{"formula": "tetragonal Hf₂Si", "sg": "I4/mcm", "case": "+1.2% biaxial strain in the (001) plane", "xc": "PET-OMAD-S (machine-learned potential)", "strain energy per atom [meV/atom]": 3.896, "mean biaxial stress (tension positive) [GPa]": 2.806}
{"formula": "orthorhombic BaAuSi", "sg": "Pmma", "xc": "DFT-LDA", "remark": "doubtful: it includes the strain energy of another functional's geometry", "E_f [eV per atom]": -0.57}
{"formula": "hexagonal NiCu₂Sn₂", "sg": "P6̄m2", "case": "on the lattice of PdCu2Sn2", "xc": "SOGGA", "DOS within ~0.2 eV of EF [states/eV per atom]": 0.319}
{"formula": "rhombohedral KScTe₂", "sg": "R3m", "xc": "DFT (PBEsol)", "remark": "doubtful", "total (electronic + ionic) dielectric constant": 16.6}
{"formula": "TaSbO5", "sg": "P4/n", "xc": "MACE-MPA-0 (machine-learned potential)", "atomic volume [A^3/atom]": 14.0}
{"formula": "triclinic MgGa₂Se₃Te", "sg": "P1", "xc": "DFT (PBEsol)", "total (electronic + ionic) dielectric constant": 10.5}
{"formula": "Li3VSe4", "sg": "P-43m", "xc": "hybrid DFT (HSE06)", "electron effective mass [m_0]": 2.05}
{"formula": "zinc-blende MgTe", "case": "+2.4% biaxial strain in the (001) plane", "xc": "PBEsol on HSE06 bands + SOC", "directionally averaged electron mobility at 300 K [cm²/Vs]": 422.5, "300 K electron mobility averaged within the strain plane [cm²/Vs]": 424.6, "electron mobility perpendicular to the strained plane at 300 K [cm²/Vs]": 418.5, "300 K hole mobility μp, avg. over crystal directions [cm²/Vs]": 45.77, "average hole drift mobility in the plane of strain at 300 K [cm²/Vs]": 38.26, "hole mobility μh normal to the plane of strain at 300 K [cm²/Vs]": 60.78}
{"formula": "triclinic AlPO₃Se", "sg": "P1", "xc": "DFT (r2SCAN)", "atomic volume [A^3/atom]": 18.0}
{"formula": "HgZn2CdTe4", "sg": "Pm", "xc": "DFT (PBEsol)", "E_f [eV per atom]": -0.32}
{"formula": "Co2NiZnN", "sg": "P4/mmm", "xc": "DFT (r2SCAN)", "DOS within ~0.4 eV of EF [states/eV per atom]": 0.472, "spin polarisation in the vicinity of the Fermi level [%]": -62.73, "highest zone-center phonon frequency of the computed cell [cm⁻¹]": 650.5, "largest single-site spin moment (m_max) [μB]": 1.405}
{"formula": "rhombohedral Ca₂Co₃Pt", "sg": "R3̄m", "xc": "DFT (PBEsol)", "remark": "without LO-TO splitting", "top zone-centre optical mode [cm⁻¹]": 249}
{"formula": "tetragonal B₅N₂P₂As", "sg": "I4̄m2", "case": "-2% uniaxial strain along [001]", "xc": "DFT (r2SCAN)", "strain energy per atom [meV/atom]": 5.067, "uniaxial stress σ (positive in tension) [GPa]": -8.143}
{"formula": "rhombohedral TaMo₂N₃", "sg": "R32", "xc": "DFT-LDA", "remark": "doubtful: it includes the strain energy of another functional's geometry", "E_f [eV per atom]": -1.04}
{"formula": "rhombohedral Ca₂AuO₂Br", "sg": "R3̄m", "case": "-3% biaxial strain in the (0001) plane", "xc": "DFT (PBEsol)", "lowest q = 0 optical phonon frequency ν_opt (minus sign if imaginary) [cm⁻¹]": 71.82, "orientationally averaged electronic relative permittivity εr,∞": 4.606, "mean long-wavelength refractive index": 2.146, "birefringence (ne − no)": -0.091}
{"formula": "tetragonal CaSiN₂", "sg": "I4̄2d", "xc": "DFT (r2SCAN)", "E_f [eV per atom]": -1.43}
{"formula": "Ba2CdO3", "sg": "Immm", "xc": "DFT (r2SCAN)", "E_f [eV per atom]": -2.22}
{"formula": "tetragonal WPtRh", "sg": "P4/nmm", "xc": "HISS", "remark": "without LO-TO splitting", "top zone-centre optical mode [cm⁻¹]": 263}
{"formula": "K4AuHCl2", "sg": "P2/m", "xc": "DFT (r2SCAN)", "remark": "without LO-TO splitting", "top zone-centre optical mode [cm⁻¹]": 449}
{"formula": "triclinic AuCuInGaTe₃Se", "sg": "P1", "xc": "DFT (r2SCAN)", "incompressibility [GPa]": 36}
{"formula": "rhombohedral SrSb₂SnO₆", "sg": "R3", "xc": "evGW@r²SCAN", "calculated minimum vertical band gap [eV]": 5.185}
{"formula": "monoclinic In₃GaNAs₃", "sg": "Cm", "xc": "PET-OMAD-S (machine-learned potential)", "atomic volume [A^3/atom]": 23.2}
{"formula": "orthorhombic RuIr₃", "sg": "Cmmm", "xc": "hybrid DFT (HSE06)", "remark": "doubtful: it includes the strain energy of another functional's geometry", "E_f [eV per atom]": -0.02}
{"formula": "hexagonal YTlSe₂", "sg": "P6₃/mmc", "case": "+2% biaxial strain in the (0001) plane", "xc": "DFT (r2SCAN)", "calculated energy band gap [eV]": 1.52}
{"formula": "orthorhombic Mg₂Zn₃Se₄Te", "sg": "Imm2", "xc": "SevenNet-0 (machine-learned potential)", "remark": "without LO-TO splitting", "top zone-centre optical mode [cm⁻¹]": 288}
{"formula": "monoclinic HfWSe₄", "sg": "C2/m", "xc": "r²SCAN+rVV10", "lowest q = 0 optical phonon frequency ν_opt (minus sign if imaginary) [cm⁻¹]": 68.01}
{"formula": "trigonal In₂GaN₃", "sg": "P3̄m1", "case": "-1% biaxial strain in the (0001) plane", "xc": "DFT (PBEsol)", "out-of-plane strain normal to (0001) [%]": 0.504}
{"formula": "hexagonal W₃Ru₅", "sg": "P6̄m2", "xc": "DFT (r2SCAN)", "atomic volume [A^3/atom]": 14.4}
{"formula": "CdZn3O4", "sg": "R3m", "case": "-0.8% biaxial strain in the (11-20) plane", "xc": "Hartree-Fock", "calculated minimum vertical band gap [eV]": 9.936, "experiment": "CdZn3O4 (alloy, P63mc): band gap = 2.46 eV (film, near-band-edge luminescence)"}
{"formula": "L11 PtCu", "xc": "HSE03", "DOS within ~0.2 eV of EF [states/eV per atom]": 0.315, "⟨vF⟩ [10⁵ m/s]": 10.08}
{"formula": "rhombohedral ordered CdSe₀.₆Te₀.₄", "sg": "R3m", "case": "+1.5% uniaxial strain along [0001]", "xc": "hybrid DFT (HSE06)", "average Poisson strain [%]": -0.430}
{"formula": "K2NaAs", "sg": "F-43m", "xc": "MACE-MPA-0 (machine-learned potential)", "remark": "without LO-TO splitting", "top zone-centre optical mode [cm⁻¹]": 153}